First-principles data

HSE06 gives Ga3P2As (#156) a calculated smallest direct gap of 1.880 eV.

HSE06@PBE predicts that t-hafnium oxide (+3% biaxial strain in the (001) plane) has a calculated smallest direct gap of 6.049 eV. As measured, unstrained HfO2 (monoclinic, P21/c) has a smallest direct gap of 5.61 eV (powder, 300 K, diffuse reflectance).

GW (G0W0@PBE) gives BC2N (P2221) (-1% uniaxial strain along [001]) a calculated smallest direct gap of 3.441 eV.

RPBE predicts that PdLi2O2 (#71) (+3% biaxial strain in the (100) plane, other dimensions held) has a calculated smallest direct gap of 1.522 eV.

HSE06 predicts that YC3O6H3 (#160) (on the lattice of NdC3O6H3) has a calculated smallest direct gap of 5.825 eV.

r²SCAN gives Mo2Se3Te (#156) (-0.5% biaxial strain in the (0001) plane) a calculated smallest direct gap of 1.212 eV. In experiments on Mo2Se3Te (alloy, P63/mmc), the optical gap is 1.42 eV (1 layer, photoluminescence peak).

HSE06@PBE gives Mg2AsI (#160) (+1.5% uniaxial strain along [11-20]) a calculated smallest direct gap of 1.440 eV.

LAK gives Ba2CeZrO6 (P4/mmm) (+2.4% uniaxial strain along [110]) a calculated smallest direct gap of 2.708 eV.

HSE06@PBE predicts that SiGe (#44) has a calculated smallest direct gap of 1.723 eV.

HSE06@PBE gives zinc metasilicate (#72) (+0.5% uniaxial strain along [010]) a calculated smallest direct gap of 5.575 eV.

rev-vdW-DF2 predicts that a sheet of ZrSnS4 (remark: doubtful: the gap is so narrow that the bands may be crossed or inverted) has a calculated smallest direct gap of 0.732 eV.

SCAN gives B20 RuGe (at 2 GPa) a calculated smallest direct gap of 0.319 eV. In the lab, RuGe (B20 cubic, P213) at ambient pressure shows a band gap of 0.15 eV (ceramic, electrical resistivity).

PBE0@PBE predicts that tetragonal BaO2 (I4/mmm) (-1.6% biaxial strain in the (100) plane) has a calculated smallest direct gap of 4.573 eV.

HSE06@PBE gives PtNa2O2 (#71) (+2.4% biaxial strain in the (001) plane, other dimensions held) a calculated smallest direct gap of 3.327 eV.

LDA predicts that a nanosheet of tungsten disulfide (+1.5% biaxial strain in its plane) has a calculated smallest direct gap of 1.782 eV.

HSE06@PBE predicts that WHfO5 (#25) (+2% biaxial strain in the (001) plane) has a calculated smallest direct gap of 1.737 eV.

GW (G0W0@PBE) gives 2H-copper aluminum oxide a calculated smallest direct gap of 3.455 eV.

PBE0@PBE predicts that GeSiO4 (#65) has a calculated smallest direct gap of 5.804 eV.

HSE06 gives B4N3As (#187) a calculated smallest direct gap of 0.436 eV.

PBEsol gives MgCdZn2S4 (Amm2) (+3.6% biaxial strain in the (010) plane) a calculated smallest direct gap of 1.483 eV.

HSE06 gives WMo3O12 (Pm) (+1% uniaxial strain along [100]) a calculated smallest direct gap of 3.787 eV.

HSE06@PBE predicts that AlGaIn2P4 (#115) (+1% biaxial strain in the (001) plane, other dimensions held) has a calculated smallest direct gap of 1.928 eV.

HSE06 predicts that MoCl6 (#229) has a calculated smallest direct gap of 2.430 eV.

MS2 gives ScGaSi2O7 (C2) (at 15 GPa) a calculated smallest direct gap of 5.067 eV.

r²SCAN predicts that ZnSn3O4 (#8) has a calculated smallest direct gap of 1.641 eV.

HSE06@PBE predicts that a nanosheet of Mo2S3Se has a calculated smallest direct gap of 2.142 eV.

r²SCAN predicts that anatase titanium dioxide has a calculated smallest direct gap of 2.852 eV. When TiO2 (I41/amd) is measured, the smallest direct gap is 3.5 eV (anatase).

PBE predicts that carbon dioxide (#180) has a calculated smallest direct gap of 6.258 eV.

GW (G0W0@PBE) predicts that α-GeTe (R3m) has a calculated smallest direct gap of 1.007 eV.

MS2 gives Ge7Si (#35) (+2% biaxial strain in the (001) plane) a calculated smallest direct gap of 0.203 eV.

HSE06@PBE gives 8H-SiC (P63mc) (-1% uniaxial strain along [1-100]) a calculated smallest direct gap of 3.864 eV. In experiments on unstrained SiC (cubic, F-43m), the smallest direct gap is 6.0 eV (300 K).

mBJ gives GaAl2Sb2As (Imm2) (+1.5% biaxial strain in the (001) plane, other dimensions held) a calculated smallest direct gap of 1.141 eV.